DFT results

Within r²SCAN, a (110) slab of Sr2Pb in Fm-3m is found to have a surface energy of 0.5 J/m².

Within r²SCAN, a (130) slab of Ta5W2Mo2B2 in Cmmm is found to have a work function of 4.0 eV.

ilmenite-type NiMnO3 (temperature: 300) was studied in Boltzmann equation in r2SCAN+U (remark: without scattering by spins), where its mean lattice thermal conductivity in r2SCAN+U at 300 K equals 25.0 W/(m K), its lattice thermal conductivity in its worst direction at 300 K by the Boltzmann equation in r2SCAN+U equals 23.13 W/(m K) and its ratio of the best direction's lattice thermal conductivity to the worst's at 300 K by the Boltzmann equation in r2SCAN+U equals 1.12.

PtHg4 in Im-3m was studied in r²SCAN, where its formation energy equals -0.2 eV per atom. Measurements on it find a formation enthalpy of -82 kJ/mol (quoted).

Within scattering in proportion to the density of states in r2SCAN with spin-orbit coupling, L21 Fe2TiSi (temperature: 600, doping: 21) is found to have a Seebeck coefficient with 10²¹ electrons per cm³ at 600 K, with scattering in proportion to the density of states of -211 μV/K and a Seebeck coefficient with 10²¹ holes per cm³ at 600 K, with scattering in proportion to the density of states of 16 μV/K.

Within r²SCAN, a (121) slab of MnGa2S4 (manganese thiogallate) in I-4 is found to have a surface energy of 0.6 J/m².

HfTiSnO6 in P4_2nm (temperature: 300) was studied in r²SCAN, where its lattice thermal conductivity along c at 300 K by the Boltzmann equation in r2SCAN equals 8.67 W/(m K).

Ru2Si in I4/mmm was studied in r²SCAN, where its bulk modulus equals 288 GPa.